Simulation summary

monoclinic MgGaSiN₃ (space group Cc) (biaxially strained by +2% in the (001) plane) was studied in PBEsol, where its volume per atom equals 11 Å^3/atom. Within r²SCAN, tetragonal calcium zirconate (space group I4/mcm) is found to have a volume per atom of 13 Å^3/atom. Measurements on CaZrO3 (Pm-3m) find a volume of 12.99 Å³/atom (diffraction). cubic WGaBr₆ (space group F-43m) was studied in PBEsol, where its volume per atom equals 31 Å^3/atom. Within PBEsol, tetragonal NaClF (space group I4/mmm) (biaxially strained by +0.8% in the (110) plane) is found to have a volume per atom of 17 Å^3/atom. Within MACE-MPA-0 (machine-learned potential), tetragonal VCrPt₆ (space group P4/mmm) (biaxially strained by -0.75% in the (001) plane) is found to have a volume per atom of 15 Å^3/atom. Within revTPSS, tetragonal SrCoZnGa₂ (space group P4/mmm) is found to have a volume per atom of 19 Å^3/atom. Within bond-order (force field), ZnTe (space group F-43m) is found to have a volume per atom of 27 Å^3/atom. As measured, it has a volume of 28.08 Å³/atom (diffraction). orthorhombic TiPdSi (space group Pnma) was studied in mBEEF, where its volume per atom equals 14 Å^3/atom. monoclinic HgCdSSe (space group Cm) was studied in SevenNet-l3i5 (machine-learned potential), where its volume per atom equals 29 Å^3/atom. Within r²SCAN, rhombohedral KScBi₂O₆ (space group R3) (R3 chemical order, 25% hetero-pairs) is found to have a volume per atom of 14 Å^3/atom. trigonal Cr₄TiSe₈ (space group P-3m1) was studied in SevenNet-l3i5 (machine-learned potential), where its volume per atom equals 21 Å^3/atom. Within rVV10, fcc argon (at 3 GPa) is found to have a volume per atom of 27 Å^3/atom. chalcopyrite copper gallium sulfide (space group I-42d) (+0.75% axial strain in the [100] direction) was studied in PET-OMat-S (machine-learned potential), where its volume per atom equals 19 Å^3/atom. Experiment gives unstrained CuGaS2 (I-42d) a volume of 18.75 Å³/atom (diffraction). Within HSE06+D3(BJ), monoclinic C₁₀H₄N₂S₂ (space group P2₁/c) (biaxially strained by +1% in the (010) plane) is found to have a volume per atom of 12 Å^3/atom. Experimentally, unstrained C10H4N2S2 (P21/c) has a volume of 12.86 Å³/atom (293 K, diffraction). hexagonal Cd₃S₂Se (space group P6₃mc) (at 2 GPa) was studied in r²SCAN, where its volume per atom equals 26 Å^3/atom. Within PBEsol+U, trigonal LaMnSbO₆ (space group P312) (at 6 GPa) is found to have a volume per atom of 13 Å^3/atom. NbMoSeTe3 (space group P-6m2) (-0.75% uniaxial strain along [1-100]) was studied in r2SCAN+rVV10, where its volume per atom equals 25 Å^3/atom. Au5Sn (space group R32) (+3% biaxial strain in the (0001) plane) was studied in HSE06, where its volume per atom equals 19 Å^3/atom. As measured, unstrained Au5Sn (R32) has a volume of 17.88 Å³/atom (diffraction). Within r²SCAN, tetragonal Zr₈C₄O (space group P-4m2) (biaxially strained by +1% in the (001) plane) is found to have a volume per atom of 16 Å^3/atom. Within r2SCAN+rVV10, SnY4S7 (space group P-3m1) (at 1 GPa) is found to have a volume per atom of 25 Å^3/atom. Within r2SCAN+rVV10, Ti2SnPtS8 (space group P3m1) (-1.6% biaxial strain in the (0001) plane) is found to have a volume per atom of 20 Å^3/atom. rhombohedral Na₃Ag₃As₂ (space group R-3m) was studied in AM05, where its volume per atom equals 23 Å^3/atom. Within r²SCAN, tetragonal Zr₄FeCo (space group I422) is found to have a volume per atom of 19 Å^3/atom. tetragonal Pr₂Zr₂O₅S₂ (space group I4/mmm) was studied in MACE-MPA-0 (machine-learned potential), where its volume per atom equals 18 Å^3/atom.